Simulation summary

hybrid DFT (HSE06) gives MgHfZn6 in P4/mmm a theoretical bandgap of 0.0 eV.

MACE-MPA-0 (machine-learned potential) gives YHgO6I in P312, trigonal a formation enthalpy of -1.3 eV atom⁻¹.

MACE-MPA-0+D3(BJ) (machine-learned potential) predicts that Zr2TiS3H3I3 in Cm, monoclinic has a formation enthalpy of -1.1 eV atom⁻¹.

DFT (r2SCAN) predicts that ordered Si0.5Ge0.5O2 in I41md, tetragonal has a volume per atom of 9 Å³ per atom.

mBEEF predicts that Ge8SiC in Imm2, orthorhombic (-3.6% (001) biaxial strain) has a N(E) within ~0.2 eV of EF of 0.042 states/eV per atom.

PET-OMat-S (machine-learned potential) predicts that W5Ag in Cmmm has a lowest Γ-point phonon frequency excluding acoustic modes (imaginary reported as negative) of 64.98 cm^-1.

DFT (r2SCAN) gives AlBNP in P3m1, trigonal (under uniaxial strain of -1% in the [1-100] direction) (remark: without LO-TO splitting) a maximum zone-center phonon frequency (no LO-TO splitting) of 837 cm^-1.

mBEEF predicts that TaWIr6 in P4/mmm has a N(E) within ~0.2 eV of EF of 0.380 states/eV per atom.

DFT (PBEsol) predicts that güggenite (MgCu2O3) has a formation enthalpy of -1.3 eV atom⁻¹.

AM05 predicts that Cs3NaMoWO8 in P3m1 has a theoretical bandgap of 4.5 eV.

r2SCAN+rVV10 gives K2CaMgAs2 in P-4m2, tetragonal a formation enthalpy of -0.9 eV atom⁻¹.

DFT (PBEsol) predicts that TiTaAlN in P-6m2 (remark: without LO-TO splitting) has a maximum zone-center phonon frequency (no LO-TO splitting) of 594 cm^-1.

DFT (LDA) gives CaAg2Sn in Fm-3m, cubic a theoretical bandgap of 0.0 eV.

SevenNet-0 (machine-learned potential) gives Ba3CoO6 in C2/m, monoclinic (remark: without LO-TO splitting) a maximum zone-center phonon frequency (no LO-TO splitting) of 544 cm^-1.

DFT (PBEsol) gives BaAu3Ga2 in P6/mmm (on the lattice of BaPd3Ga2) a lowest Γ-point phonon frequency excluding acoustic modes (imaginary reported as negative) of 48.46 cm^-1, an e-ph resistivity at room temperature (I ∥ ab) of 44.48 uOhm cm, a phonon-limited resistivity along the c axis at room temperature of 19.87 uOhm cm, an electron-phonon coupling parameter of 0.709 and an electron mean free path at room temperature of 4.497 nm.

DFT (PBEsol) gives SrRhP in P-6m2 (remark: doubtful) an average Fermi velocity of 3.649 10⁵ m/s.

rMS-RPBEl predicts that Y2NBi in P4/nmm, tetragonal has a volume per atom of 24 Å³ per atom.

DFT (PBEsol) predicts that ordered InP0.5As0.25Sb0.25 in P3m1, trigonal (-3% (0001) biaxial strain, out-of-plane dimension fixed) has a strain energy Es of 22.70 meV atom⁻¹ and a half-trace of the in-plane stress tensor (compression negative) of -4.565 GPa.

hybrid DFT (HSE06) gives LuO2 in C2/m, monoclinic (remark: doubtful: it includes the strain energy of another functional's geometry) a formation enthalpy of -3.1 eV atom⁻¹.

DFT (PBEsol) predicts that LaAuO2 in R-3m, rhombohedral (remark: without LO-TO splitting) has a maximum zone-center phonon frequency (no LO-TO splitting) of 639 cm^-1.

PET-OMat-S (machine-learned potential) gives CaMn2Bi2 in P21/m, monoclinic (remark: not the ground state) a volume per atom of 25 Å³ per atom.

DFT (r2SCAN) gives FeNi3Al4 in P4/mmm, tetragonal (+2.4% (100) biaxial strain, out-of-plane dimension fixed) (remark: without LO-TO splitting) a maximum zone-center phonon frequency (no LO-TO splitting) of 352 cm^-1.

optPBE-vdW gives Ga2NSb in Pmc21, orthorhombic (under uniaxial strain of -1.2% in the [100] direction) a N(E) within ~0.2 eV of EF of 0.246 states/eV per atom, a strain energy Es of 0.641 meV atom⁻¹ and a uniaxial stress (tension positive) of -0.910 GPa.

hybrid DFT (HSE06) gives ordered AlP0.5As0.5 in P3m1, trigonal a lowest Γ-point phonon frequency excluding acoustic modes (imaginary reported as negative) of 50.62 cm^-1.

DFT (r2SCAN) gives NbRuIrCo in Pmmm, orthorhombic (+1.6% (001) biaxial strain) a volume per atom of 14 Å³ per atom.

AM05 predicts that rock-salt ScN in Fm-3m has a volume per atom of 11 Å³ per atom. Measurements on it find a volume of 10.94 Å³/atom (diffraction).

DFT (r2SCAN) predicts that ordered Cd0.25Zn0.75Se0.75Te0.25 in P3m1, trigonal has a lowest Γ-point phonon frequency excluding acoustic modes (imaginary reported as negative) of 27.72 cm^-1.

DFT (r2SCAN) predicts that CdZn5S6 in R3m, rhombohedral has a formation enthalpy of -1.0 eV atom⁻¹.

DFT (r2SCAN) predicts that MgCd4S2Se3 in Imm2 has a theoretical smallest valence-to-conduction band gap at the same k-point of 1.490 eV.

hybrid DFT (HSE06) gives cesium dichlorobromide (CsBrCl2) in R-3m, rhombohedral (remark: without LO-TO splitting) a maximum zone-center phonon frequency (no LO-TO splitting) of 280 cm^-1.

DFT (r2SCAN) predicts that Pd2In3 in P-3m1, trigonal (under uniaxial strain of -2.4% in the [0001] direction) has a mass per unit volume of 9.322 g/cm^3, an average nearest-neighbour interatomic distance of 2.716 Å, a distance from indium to the furthest atom in its first coordination sphere of 3.280 Å and an average strain perpendicular to the loading direction of 0.933 %.

DFT (r2SCAN) predicts that Nb4Ta3TiSi4 in C2/m, monoclinic has a formation enthalpy of -0.5 eV atom⁻¹.